| compound | symmetry | case | functional | remark | highest-frequency Γ mode without LO–TO splitting [cm⁻¹] | experimental value |
|---|---|---|---|---|---|---|
| B2 TiRu | Pm-3m | under 1.5 GPa pressure | PET-OMat-S (machine-learned potential) | without LO-TO splitting | 218 | - |
| tetragonal TaS4 (tantalum sulfide) | P4/mcc | - | GGA-PBE | without LO-TO splitting | 360 | - |
| Al3As2Sb | P3m1 | +1% biaxial strain in the (0001) plane, other dimensions held | SevenNet-0+D3(BJ) (machine-learned potential) | without LO-TO splitting | 332 | - |
| trigonal In2GaAsSb2 | P3m1 | under 6 GPa pressure | DFT-LDA | without LO-TO splitting | 246 | - |
| tetragonal Li2PtZn intermetallic | P4/mmm | - | SevenNet-l3i5 (machine-learned potential) | without LO-TO splitting | 482 | - |
| rhombohedral Mg2Zn5O7 (magnesium zinc oxide) | R3m | - | MACE-MPA-0+D3(BJ) (machine-learned potential) | without LO-TO splitting | 588 | - |
| tetragonal Hf2Si3Ge5 | I-4m2 | - | PET-MAD-S 1.6 (machine-learned potential) | without LO-TO splitting | 374 | - |
| rhombohedral tungsten disulphide | - | - | GFN1-xTB (tight binding) | without LO-TO splitting | 445 | WS2 (P63/mmc): highest zone-centre phonon 438 cm⁻¹ (at 300 K, by infrared reflectance, on a pressed pellet) |
| cubic TiCo2 intermetallic | Fd-3m | at the lattice parameters of ZrCo2 | EAM (force field) | without LO-TO splitting | 372 | - |
| tetragonal TiVC2 (titanium vanadium carbide) | P4/mmm | - | GGA-PBEsol | without LO-TO splitting | 697 | - |
| LiBiCl6 | R-3 | +2% uniaxial strain along [0001] | PET-OMat-S (machine-learned potential) | without LO-TO splitting | 259 | - |
| orthorhombic Ti3Mn3InAs (titanium manganese indium arsenide) | Amm2 | - | PET-OMat-S (machine-learned potential) | without LO-TO splitting | 287 | - |